DFT results

Crystal  Space group  Case  Method  Remark  Result  expt.
Al3AsInP3  Cm  (010) face, 4.0 Å film  DFT (r2SCAN)  -  calculated bandgap 2.46 eV  -
Ge3Sn2Te5  Cm  (010) face, 6.4 Å film  HISS  -  ionization potential 4.84 eV  -
F2NiPd  R-3m  -  DFT (PBEsol)  -  unit cell dimension a 2.849 Å; length of lattice vector c 21.18 Å; density ρ 6.794 g/cm3; average nearest-neighbor distance ⟨dNN⟩ 2.106 Å; shortest nearest-neighbor distance 2.025 Å  -
Ti5MnIr6  P2/m  Ta substituting for Ti (next to 8 Ir and 4 Ti), 1 in 10  DFT-LDA  not the ground state; doubtful: it includes the strain energy of another functional's geometry  ΔE_sub 0.78 eV  -
Mg4N8Nb3Zr  R-3m  neutral N self-interstitial, 32-atom cell  optB88-vdW  -  density of electronic states g(E) within roughly 0.4 eV on either side of the Fermi level 0.274 states/eV per atom  -
BeZnGe2As4  I-42m  -  hybrid DFT (HSE06)  -  calculated bandgap 0.47 eV  -
CGe6Si3  I-4m2  substitutional Sn impurity at the C site, 1 in 5  DFT (r2SCAN)  -  density of electronic states g(E) within roughly 0.4 eV on either side of the Fermi level 0.039 states/eV per atom  -
ZrGe2O6  C2/c  Y substituting for Zr, 1 in 4  DFT (r2SCAN)  -  cell spin magnetic moment 1 Bohr magnetons; largest single-site spin moment (m_max) 0.256 Bohr magnetons  -
Cu5Ni6Ta  P2/m  (001) face, 18.4 Å film  DFT (r2SCAN)  -  γ_surf 1.84 J m⁻²  -
PdRh2Sb  I4/mmm  neutral Sb vacancy defect, 32-atom cell  DFT (r2SCAN)  -  average outward movement of the atoms coordinating the defect site -0.094 Å; greatest distance moved by any host atom 0.195 Å  -
InSnSr2  Fm-3m  neutral In antisite on the Sn site, 32-atom cell  HSE12s  -  density of electronic states g(E) within roughly 0.4 eV on either side of the Fermi level 0.515 states/eV per atom  -
1T-titanium(IV) sulfide  -  substitutional Ba impurity at the Ti site, 25% Ba  HISS  -  calculated maximum gap around the Fermi energy 0.744 eV; calculated E_LUMO − E_HOMO 0.744 eV  TiS2 (P-3m1): band gap = 0.3 eV (give or take 0.1, an indirect gap, at an unstated temperature, by angle-resolved photoemission, on a nearly stoichiometric sample)
AgGaMg2S4  I-42m  (100) face, 5.7 Å film  TASK  -  ionization potential 6.48 eV  -
O6Ti2V  Pnnm  (100) face, 9.3 Å film  hybrid DFT (HSE06)  doubtful: the run may have ended in a false, metastable or unconverged electronic or spin state  average nearest-neighbor distance ⟨dNN⟩ 1.813 Å; shortest nearest-neighbor distance 1.690 Å  -
Fe (iron)  Fm-3m  (001) face, 3.4 Å film  vdW-DF-C09  doubtful  largest single-site spin moment (m_max) 2.701 Bohr magnetons  -
Ge3N8Si3  Cc  neutral Ge vacancy defect (site 1 of 3), 28-atom cell  GW (G0W0@r²SCAN)  -  calculated maximum gap around the Fermi energy 2.877 eV; calculated E_LUMO − E_HOMO 1.300 eV  -
NpSi  Cmcm  (001) face, 17.0 Å film  hybrid DFT (HSE06)  doubtful: it includes the strain energy of another functional's geometry  γ_surf 1.29 J m⁻²  -
SbTeU  P4/nmm  neutral Sb vacancy defect, 24-atom cell  hybrid DFT (HSE06)  -  density of electronic states g(E) within roughly 0.4 eV on either side of the Fermi level 0.384 states/eV per atom; degree of spin polarisation around EF 67.75 %; largest single-site spin moment (m_max) 2.589 Bohr magnetons  -
monoclinic fergusonite lutetium niobate  -  substitutional In impurity at the Nb site, 1 in 4  r²SCAN-L  -  cell spin magnetic moment 2 Bohr magnetons; largest single-site spin moment (m_max) 0.422 Bohr magnetons  -
ZnBr2 (zinc dibromide)  -  neutral Zn antisite on the Br site in a sheet, 36-atom cell  DFT (r2SCAN)  -  thickness excluding van der Waals radii 3.090 Å; average outward movement of the atoms coordinating the defect site 0.169 Å; greatest distance moved by any host atom 0.277 Å  -
PtAu  P63/mmc  -  DFT (r2SCAN)  -  density of electronic states g(E) within roughly 0.4 eV on either side of the Fermi level 0.625 states/eV per atom  -
Al2Ga3In2Sb7  Imm2  neutral Sb vacancy defect (site 3 of 7), 28-atom cell  DFT (r2SCAN)  -  calculated E_LUMO − E_HOMO 0.000 eV  -
AlAs6B3Ga2  P1  substitutional P impurity at the As site (site 5 of 6), 1 in 24  PBEsol0  -  calculated maximum gap around the Fermi energy 1.831 eV; calculated E_LUMO − E_HOMO 1.831 eV  -
PdSc2Si2  -  (100) surface slab, about 13 Å thick (on the ordered crystal's own axes), with Mg for the outermost Sc  DFT (r2SCAN)  -  work function 4.14 eV  -